Calculated properties

We ran PBE on SnSi2Ge3 (Imm2) (+2.4% biaxial strain in the (001) plane) (remark: without LO-TO splitting) and found that its highest optical phonon frequency at Γ is 368 cm^-1.
We ran LDA on ScNi (Pm-3m, cubic) (-1.5% (001) biaxial strain) (remark: without LO-TO splitting) and found that its highest optical phonon frequency at Γ is 204 cm^-1.
We ran GFN1-xTB (tight binding) on Al₅P₃As₂ (R3m, rhombohedral) (remark: without LO-TO splitting) and found that its highest optical phonon frequency at Γ is 426 cm^-1.
We ran PET-MAD-S 1.6 (machine-learned potential) on GaIn₅P₃As₃ (Cm, monoclinic) (remark: without LO-TO splitting) and found that its highest optical phonon frequency at Γ is 330 cm^-1.
When YScIn2N4 (Pmmm) is calculated with PBEsol (remark: without LO-TO splitting), the highest optical phonon frequency at Γ is 566 cm^-1.
We ran SCAN on α-germanium telluride (+2.4% axial strain in the [0001] direction) (remark: without LO-TO splitting) and found that its highest optical phonon frequency at Γ is 137 cm^-1. In the lab, unstrained GeTe (rhombohedral, R3m) shows a highest zone-centre phonon of 140 cm⁻¹ (A1 mode, Raman).
When SnSi3Ge4 (I-42m) (+3.6% shear strain between [001] and [110]) is calculated with r²SCAN (remark: without LO-TO splitting), the highest optical phonon frequency at Γ is 410 cm^-1.
We ran PBEsol on HgCdSTe (P3m1, trigonal) (remark: without LO-TO splitting) and found that its highest optical phonon frequency at Γ is 257 cm^-1.
We ran revPBE on sodium chloride (NaCl) (+2% axial strain in the [001] direction) (remark: without LO-TO splitting) and found that its highest optical phonon frequency at Γ is 137 cm^-1. When NaCl (Fm-3m) is measured, the highest zone-centre phonon is 164 cm⁻¹ (film, far-infrared transmission).
We ran Stillinger-Weber (force field) on Zn₂Cd₄S₃Se₃ (P3m1, trigonal) (remark: without LO-TO splitting) and found that its highest optical phonon frequency at Γ is 421 cm^-1.
When TiTaSi₂ (Cmmm, orthorhombic) is calculated with PET-OMat-S (machine-learned potential) (remark: without LO-TO splitting), the highest optical phonon frequency at Γ is 377 cm^-1.
We ran MACE-MPA-0 (machine-learned potential) on PbTiSr₂O₆ (P4/mmm, tetragonal) (remark: without LO-TO splitting) and found that its highest optical phonon frequency at Γ is 715 cm^-1.
We ran MACE-MPA-0+D3(BJ) (machine-learned potential) on Nb₂LiKO₆ (R3, rhombohedral) (remark: without LO-TO splitting) and found that its highest optical phonon frequency at Γ is 880 cm^-1.
When ZnMgO₂ (R3m, rhombohedral) (-1.6% (0001) biaxial strain) is calculated with PBE (remark: without LO-TO splitting), the highest optical phonon frequency at Γ is 540 cm^-1.
We ran GFN1-xTB (tight binding) on 4H-germanium (P6₃/mmc, hexagonal) (remark: without LO-TO splitting) and found that its highest optical phonon frequency at Γ is 231 cm^-1. In experiments on Ge (diamond, Fd-3m), the highest zone-centre phonon is 300.7 cm⁻¹ (single crystal, 298 K, Raman scattering).
When FeBi₂ScO₆ (R3, rhombohedral) (+0.75% (0001) biaxial strain) is calculated with PBEsol (remark: not the ground state; without LO-TO splitting), the highest optical phonon frequency at Γ is 624 cm^-1.
We ran CHGNet 0.3.0 (machine-learned potential) on SnCdZn4O6 (R3) (remark: without LO-TO splitting) and found that its highest optical phonon frequency at Γ is 484 cm^-1.
We ran r²SCAN on PbAu₂ (Fd-3m, cubic) (-1.6% (001) biaxial strain) (remark: doubtful: the k-mesh, or the interpolation on it, may be too coarse; without LO-TO splitting) and found that its highest optical phonon frequency at Γ is 180 cm^-1.
When Al₃AsSb₂ (Imm2, orthorhombic) is calculated with PBEsol (remark: without LO-TO splitting), the highest optical phonon frequency at Γ is 342 cm^-1.
When TiHfN₂ (C2, monoclinic) is calculated with PET-MAD-S 1.6 (machine-learned potential) (remark: without LO-TO splitting), the highest optical phonon frequency at Γ is 606 cm^-1.
When ZnHgS₂ (P3m1, trigonal) is calculated with PBEsol (remark: without LO-TO splitting), the highest optical phonon frequency at Γ is 325 cm^-1.
When GaInP₂ (P3m1, trigonal) is calculated with r²SCAN (remark: without LO-TO splitting), the highest optical phonon frequency at Γ is 359 cm^-1. When GaInP2 (alloy, F-43m) is measured, the highest zone-centre phonon is 372 cm⁻¹ (infrared transmission).
When D019 GaTi₃ (ε = +1.5% along [11-20], all other strain components zero) is calculated with PBEsol (remark: without LO-TO splitting), the highest optical phonon frequency at Γ is 278 cm^-1.
We ran r²SCAN on cadmium sulfide (CdS) (P3m1, trigonal) (remark: without LO-TO splitting) and found that its highest optical phonon frequency at Γ is 296 cm^-1. In experiments on CdS (F-43m), the highest zone-centre phonon is 246 cm⁻¹ (film, 4.1 nm, 100 K, in situ resonant Raman).